First-principles data

We ran PBEsol+SOC on Ba2HfMoO6 in No. 225 and found that its mean density of states in a window of roughly ±0.2 eV centred on E_F is 0.435 states/eV per atom.
We ran PBEsol on Ta3Ni4 in I4/mmm (+1% uniaxial strain along [100]) and found that its mean density of states in a window of roughly ±0.2 eV centred on E_F is 0.515 states/eV per atom, its total energy per atom referenced to zero strain is 0.640 meV atom⁻¹ and its uniaxial stress (+ tensile, − compressive) is 1.497 GPa.
We ran SevenNet-0+D3(BJ) (machine-learned potential) on CsNa2TaTeSe3 in No. 8 (remark: doubtful: it relaxed to a cell whose proportions differ from the given one's by over 8%) and found that its mean atomic volume is 31.1 A^3/atom.
When SrMoO3 in Imma (+4.5% shear strain between [100] and [001]) is calculated with PET-OMat-S (machine-learned potential), the total energy per atom referenced to zero strain is 3.023 meV atom⁻¹ and the tangential stress is 1.798 GPa.
We ran OFR2 on Sb2OS2 in No. 12 and found that its m_h* (harmonic average over directions) is 1.574 m₀.
When Cu3SbSe4 in I-42m (+2% uniaxial strain along [001]) is calculated with PET-OMat-S (machine-learned potential), the mean atomic volume is 23.4 A^3/atom. Experiment gives unstrained Cu3SbSe4 (I-42m) a volume of 22.59 Å³/atom (diffraction).
We ran PET-OMat-S (machine-learned potential) on MnB4 in No. 71 ((001) plane strained biaxially by +0.5%) and found that its mean atomic volume is 7.4 A^3/atom. When unstrained MnB4 (C2/m) is measured, the volume is 7.33 Å³/atom (diffraction).
When Co3NiAl4 in P3m1 is calculated with rVV10, the incompressibility is 127 GPa.
When BaSr2Ti3O9 in No. 123 ((100) plane strained biaxially by +3%) is calculated with LDA+U, the total energy per atom referenced to zero strain is 25.13 meV atom⁻¹ and the half-trace of the in-plane stress tensor (compression negative) is 10.51 GPa.
We ran LDA on GeC in No. 156 and found that its computed band gap is 2.12 eV.
We ran r2SCAN on CrPd5Cu2 in I4/mmm (remark: not the ground state) and found that its mean atomic volume is 14.0 A^3/atom.
We ran HSE06+D3 on CF4 in C2/c (at 8 GPa) and found that its computed band gap is 12.97 eV.
When HfMn2Ag3 in P4/mmm is calculated with PBEsol, the mean density of states in a window of roughly ±0.4 eV centred on E_F is 0.764 states/eV per atom, the max. Γ phonon freq. (computed cell) is 210.4 cm^-1 and the maximum spin magnetic moment on a single atom is 3.876 μB.
We ran B1WC on KFeO6I in No. 149 (pressure: 5 GPa) and found that its computed band gap is 2.59 eV.
When Cd2Pb2SeTe3 in No. 38 is calculated with HSE06, the computed minimum direct energy gap is 1.535 eV and the median optical excitation energy is 4.211 eV.
When Ba2LaCoO6 in No. 225 ((001) plane strained biaxially by -1%) is calculated with r2SCAN, the crystallographic density D_x is 6.543 g/cm^3, the average nearest-neighbour interatomic distance is 2.114 angstrom, the shortest La nearest-neighbour distance is 2.295 angstrom, the longest center-to-vertex distance in the La coordination polyhedron is 2.337 angstrom and the strain perpendicular to the (001) plane is 0.560 %.